TaRh2 (Cmcm), (001) surface, 5.8 Å film / r2SCAN / density of states within about 0.2 eV of the Fermi level 0.808 states/eV per atom
Na4CdHgSn2Se8 (P-42m) / r2SCAN / hole mass (harmonic mean over directions) 0.735 m_e / energy of mixing from Na2HgSnSe4 and Na2CdSnSe4 in the I-42m structure 0.109 meV/atom
Sc5CuS8 (F-43m), neutral vacant Sc site (Va(Sc)) (6-fold site), 28-atom cell, from the pure elements / HSE06 (remark: doubtful: it includes the strain energy of another functional's geometry) / formation energy 9.2 eV
chalcopyrite zinc silicon diphosphide / HSE12s / bulk modulus 93 GPa; vs experimental value: bulk modulus = 97.5 GPa (powder)
AuGaSe2 (Pna21), (010) surface, 8.5 Å film / r2SCAN / surface energy 0.2 J/m²
CdHgTe2 (P3m1) / HSE12s / calculated widest gap near the Fermi level 0.671 eV / calculated gap between filled and empty levels 0.671 eV
Sc2Te3 (scandium sesquitelluride) (R-3), (11-20) surface, 14.1 Å film / r2SCAN / surface energy 0.6 J/m²
IrAl3 (Cmcm) / HSE06 (remark: doubtful: it includes the strain energy of another functional's geometry) / formation energy -0.8 eV per atom
B20 ruthenium monosilicide / MN12-SX / calculated widest gap near the Fermi level 0.989 eV / calculated gap between filled and empty levels 0.989 eV; vs experimental value: band gap = 0.31 eV (activated resistivity)
TiNb2Si6 (C222), (001) surface, 19.7 Å film / r2SCAN / surface energy 2.4 J/m²
BaSr2Zn (P4mm), (110) surface, 11.4 Å film / r2SCAN / surface energy 0.4 J/m²
MgCr2O4 (magnesium chromite) (I41/amd) / revTPSS / largest spin moment on one atom 2.745 μB; vs experimental value: ordered moment = 1.94 μB (for Cr, neutron diffraction)
NbS (niobium(II) sulfide) (P3m1), Ga at the Nb position (Ga(Nb)), 1 in 18 / HSE06 / substitution energy 2.4 eV
Ni2HfGe2 (I4/mmm), neutral Ge-on-Ni antisite defect (Ge(Ni)), 25-atom cell / r2SCAN / mean outward shift of the defect site's first shell of neighbours 0.188 Å / largest shift of a host atom 0.194 Å
Sc6ReO12 (R-3), neutral vacant O site (Va(O)) (3-fold site), 38-atom cell / r2SCAN (remark: doubtful: the cell isn't fully relaxed) / net spin moment of the cell 4 μB / largest spin moment on one atom 1.078 μB
PbSe2 (lead diselenide) (Pnnm) / r2SCAN0 / calculated widest gap near the Fermi level 1.449 eV / calculated gap between filled and empty levels 1.449 eV